First-principles data

compound & space group & system & measured & theory & remark & result \\
\hline
ZnCdSeTe & I2$_{1}$2$_{1}$2$_{1}$ & at 6 gigapascals & - & Stillinger-Weber (force field) & without LO-TO splitting & highest zone-center phonon frequency 324 cm⁻¹ \\
GeSi$_{2}$C$_{2}$Sn & P3m1 & - & - & r2SCAN meta-GGA & - & resistivity from phonons at 300 K (in the basal plane) 37.67 μΩ cm; resistivity from phonons at 300 K (along c) 86.46 μΩ cm; electron-phonon coupling constant λ 0.276; electrons' mean free path at 300 K 10.21 nm \\
NiFe$_{2}$Pt & R$\bar{3}$m & - & - & HSE06 hybrid DFT & - & net magnetic moment 1.96 μB per atom \\
Ga$_{4}$BP$_{5}$ & I$\bar{4}$ & - & - & GGA-PBEsol & - & long-wavelength refractive index (mean over directions) 3.321 \\
Ti$_{2}$ScN$_{3}$ & P$\bar{3}$m1 & - & - & GGA-PBEsol & - & resistivity times mean free path, ρλ (along c) 17.13 10⁻¹⁶ Ω m²; Poisson's ratio (Hill average) 0.214; longitudinal speed of sound in a polycrystal 10.08 km/s; transverse speed of sound in a polycrystal 6.082 km/s; elastic Debye temperature 935.2 K \\
PdBa$_{2}$Ge & Amm2 & - & - & GGA-PBEsol & - & volume 30.9 Å³ per atom \\
HfCu$_{2}$P$_{2}$ & P$\bar{3}$m1 & at 4 gigapascals & - & PET-MAD-S 1.6 (machine-learned potential) & - & volume 14.8 Å³ per atom \\
AuS$_{2}$Cl & C222$_{1}$ & - & - & HSE06+D3 & - & lowest optical phonon at the zone centre (negative if imaginary) 45.15 cm⁻¹ \\
8H-ZnS & P63mc & at 3 GPa & ZnS (8-layer polytype, P63mc) at ambient pressure: volume 19.71 Å³/atom (diffraction) & optPBE-vdW & - & volume 19.6 Å³ per atom \\
Ga$_{2}$MgO$_{4}$ & Cmcm & - & - & PBE0-1/3 & - & computed band gap 6.42 eV \\
Ga$_{3}$BN$_{4}$ & P$\bar{4}$3m & - & - & BEEF-vdW & - & volume 10.1 Å³ per atom \\
Nb$_{2}$TaZrN$_{4}$ & P3m1 & - & - & MACE-MPA-0 (machine-learned potential) & - & formation energy -1.25 eV per atom \\
BeK$_{2}$GeTe$_{4}$ & I$\bar{4}$ & (001) in-plane biaxial strain of +3% & - & DFT-LDA & - & computed band gap 0.68 eV \\
Li2O & Fm-3m & +2.4% biaxial strain in the (110) plane & unstrained Li2O (Fm-3m): electronic permittivity 2.68 (infrared reflectivity), refractive index 1.644 (at 589.3 nm, 293 K) & GGA-PBEsol & - & lowest optical phonon at the zone centre (negative if imaginary) 382.4 cm⁻¹; mean electronic relative permittivity 2.958; long-wavelength refractive index (mean over directions) 1.720 \\
Ca$_{2}$SbH & P4/nmm & - & - & WC & - & formation energy -1.01 eV per atom \\
AlCu$_{2}$Rh & P4/mmm & - & - & GGA-PBEsol & - & density of states within about 0.2 eV of the Fermi level 0.244 states/eV per atom; mean Fermi velocity 6.390 10⁵ m/s; shear modulus (Hill average) 80.27 GPa; Young's modulus (Hill average) 210.4 GPa; Drude plasma energy (mean over directions) 5.366 eV; Drude plasma energy (in the basal plane) 6.088 eV \\